We ran hybrid DFT (HSE06) on InHf2O5F (space group Imm2) and found that its calculated band gap is 4.8 eV.
When InPd2Th (space group P6_3/mmc) is calculated with DFT (r2SCAN), the calculated band gap is 0.0 eV.
When As2In4Se3 (space group P3m1) is calculated with hybrid DFT (HSE06), the calculated band gap is 0.4 eV.
We ran DFT-PBE on CsLuO2 (space group P63/mmc) and found that its calculated band gap is 2.6 eV.
We ran hybrid DFT (HSE06) on antiperovskite OSnSr3 (space group Pm-3m) and found that its calculated band gap is 0.2 eV.
We ran r²SCAN+rVV10 on BaBr6Ca2 (space group Pbcn) and found that its calculated band gap is 5.2 eV.
When Si2Te3I2 (space group P-1) is calculated with r²SCAN+D4, the calculated band gap is 1.2 eV.
We ran HSEsol on BaCu2In2Se5 (space group P222_1) and found that its calculated band gap is 1.2 eV.
We ran hybrid DFT (HSE06) on F4O2P2 (space group P2_1) and found that its calculated band gap is 6.8 eV.
We ran DD-r²SCANH with spin-orbit coupling on Mg3PoSe2 (space group Cmc2_1) and found that its calculated band gap is 3.0 eV.
When BaBiS2Te (space group C2) is calculated with hybrid DFT (HSE06), the calculated band gap is 0.2 eV.
When rubidium tetrafluoroaurate (RbAuF4) (space group Pm-3m) is calculated with G0W0 with spin-orbit coupling, the calculated band gap is 7.8 eV.
We ran hybrid DFT (HSE06) on Al2PdS4 (space group P4_2/mnm) and found that its calculated band gap is 2.8 eV.
We ran hybrid DFT (HSE06) on anhydrite (calcium sulphate) and found that its calculated band gap is 8.1 eV.
When Mg3ZnS4 (space group Cmmm) is calculated with r²SCANh, the calculated band gap is 2.4 eV.
We ran hybrid DFT (HSE06) on GeI2Sb (space group P-3m1) and found that its calculated band gap is 0.6 eV.
We ran DFT (r2SCAN) on AlMg2ScTe5 (space group P3m1) and found that its calculated band gap is 0.6 eV.
We ran DFT (r2SCAN) on B4NScY2 (space group R3m) and found that its calculated band gap is 0.0 eV.
When As2K2Pt (space group Cmcm) is calculated with DFT (r2SCAN), the calculated band gap is 1.2 eV.
We ran r²SCAN0 on H2MgO4Si (space group Pm) and found that its calculated band gap is 8.5 eV.
When H3KLi2S3 (space group Cm) is calculated with hybrid DFT (HSE06), the calculated band gap is 4.5 eV.
When O5Sr3Ti (space group C2) is calculated with hybrid DFT (HSE06), the calculated band gap is 4.1 eV.
We ran DFT-PBE on B3O6P (space group C2) and found that its calculated band gap is 4.8 eV.
We ran DFT (r2SCAN) on AcInO4Sr (space group P2_1/c) (spin-restricted) and found that its calculated band gap is 2.9 eV.
We ran hybrid DFT (HSE06) on famatinite Cu3S4Sb (space group I-42m) and found that its calculated band gap is 0.8 eV. As measured, it has a band gap of 0.74 eV (famatinite, 298 K).
We ran hybrid DFT (HSE06) on zinc phosphorus trisulfide (Zn2P2S6) (space group R-3) and found that its calculated band gap is 3.2 eV. In experiments on Zn2P2S6 (C2/m), the band gap is 3.5 eV.
We ran r²SCAN+U on Li4V5O8(AsO4)3 (space group Pm) and found that its calculated band gap is 1.6 eV.
When FeAmO3 (space group Pnma) is calculated with r²SCAN+U, the calculated band gap is 0.3 eV.
When Cs3AgSi5 (space group Imm2) is calculated with DFT (r2SCAN), the calculated band gap is 0.9 eV.
We ran DFT (r2SCAN) on Ge4LiMg2Mn5 (space group P4mm) and found that its calculated band gap is 0.0 eV.
We ran r²SCAN+U on F6NaV2 (space group P312) and found that its calculated band gap is 0.3 eV.
We ran hybrid DFT (HSE06) on lead(II) selenide (PbSe) (space group P6_3/mmc) and found that its calculated band gap is 1.6 eV. In experiments on PbSe (halite, Fm-3m), the band gap is 0.26 eV (298 K).